Benchmark for double perovskite Ba2ErTaO6

Lattice constant a
- calculated, DFT-PBEsol: 8.387 Å
- lab: 8.424 Å (experimental value quoted from Doi and Hinatsu)
- lab: 8.422 Å (experimental value quoted from Mukherjee)